Calculated properties

1. ordered GaP₀.₂₅As₀.₇₅ (Cm, #8), Te(As) defect (site 6 of 6), site fraction 1/12: hybrid DFT (HSE06) calculated maximum gap around the Fermi energy 1.374 eV, calculated gap between the highest occupied and lowest unoccupied levels 0.000 eV [measured: GaP0.25As0.75 (alloy, F-43m): band gap = 1.72 eV (film, photoluminescence)]
2. sodium ferrite (Pc, #7), Co(Fe) defect, site fraction 1/8: hybrid DFT (HSE06) calculated maximum gap around the Fermi energy 3.106 eV, calculated gap between the highest occupied and lowest unoccupied levels 3.106 eV, net spin magnetisation per cell 1 μ_B, largest on-site spin moment 3.886 μ_B
3. Al₂ScB₃N₆ (Cm, #8), O(N) defect (site 3 of 6), with 16.7% oxygen: mTASK (remark: doubtful) calculated maximum gap around the Fermi energy 0.917 eV
4. Cs2SrCdAs2 (P-4m2), neutral As-on-Cd antisite, 48-atom cell: hybrid DFT (HSE06) calculated maximum gap around the Fermi energy 0.585 eV, calculated gap between the highest occupied and lowest unoccupied levels 0.585 eV, net spin magnetisation per cell 1 μ_B, largest on-site spin moment 0.254 μ_B
5. ordered AlSCl₀.₅Br₀.₅ (Cm, #8), Se(S) defect (site 2 of 2), site fraction 1/12: DFT-LDA calculated maximum gap around the Fermi energy 3.054 eV, calculated gap between the highest occupied and lowest unoccupied levels 3.054 eV
6. SrSb₂Se₄ (Fdd2, #43), Te(Se) defect (4-fold site), site fraction 1/16: hybrid DFT (HSE06) calculated maximum gap around the Fermi energy 1.703 eV, calculated gap between the highest occupied and lowest unoccupied levels 1.703 eV
7. rock-salt magnesium selenide (Fm-3m, #225), C(Se) defect, site fraction 1/27: LC-ωPBE (remark: doubtful) calculated maximum gap around the Fermi energy 6.351 eV, calculated gap between the highest occupied and lowest unoccupied levels 6.351 eV [measured: undoped MgSe (zinc blende, F-43m): band gap = 4.05 eV (300 K)]
8. TiHf₂S₆, neutral V(Ti) defect in a sheet, supercell of 36 atoms: DFT (r2SCAN) (remark: doubtful: the moment doesn't fit the electron count, so bands are partly filled on this k-mesh) calculated maximum gap around the Fermi energy 0.838 eV, calculated gap between the highest occupied and lowest unoccupied levels 0.000 eV